Computed values

HSE run on Y2In2GaN5 [#166] finished: lowest optical phonon at the zone centre (negative if imaginary) = 57.60 cm⁻¹
r²SCAN run on Cd3SeTe2 [Pmm2] (remark: without LO-TO splitting) finished: highest zone-center phonon frequency = 183 cm⁻¹
HISS run on Sc2InO [#166] finished: volume = 16.6 Å³ per atom
GGA-PBEsol run on Ba2SrZn3O6 [#5] finished: mean electronic relative permittivity = 4.191, long-wavelength refractive index (mean over directions) = 2.047
r²SCAN+rVV10 run on Sn2MoS3Te3 [#156] finished: lowest optical phonon at the zone centre (negative if imaginary) = 15.93 cm⁻¹
GGA-PBEsol run on BaMg2Zn [#160] finished: formation energy = -0.05 eV per atom
LAK run on Ti2N [#162] finished: volume = 12.6 Å³ per atom [observed: Ti2N (I41/amd): volume = 12.58 Å³/atom (diffraction)]
GGA-PBEsol run on Ba2BN2H [R-3m] finished: elastic Debye temperature = 187.9 K
r²SCAN run on NaAuPbTe2 [#13] finished: volume = 32.5 Å³ per atom
PET-OMat-S+D3(BJ) (machine-learned potential) run on Al2Ga2As3Sb [#38] finished: shear modulus (Hill average) = 35.97 GPa, Young's modulus (Hill average) = 90.87 GPa, highest zone-centre vibration of the computed cell = 367.9 cm⁻¹, Poisson's ratio (Hill average) = 0.263, Vickers hardness (empirical estimate) = 5.431 GPa, longitudinal speed of sound in a polycrystal = 4.932 km/s
PET-OMAD-S (machine-learned potential) run on K2CdBr2Cl2 [C2/m], -2.25% biaxial strain in the (001) plane, other dimensions held finished: lowest optical phonon at the zone centre (negative if imaginary) = 52.58 cm⁻¹
GFN1-xTB (tight binding) run on Ga2AlAs3 [#119] finished: volume = 23.2 Å³ per atom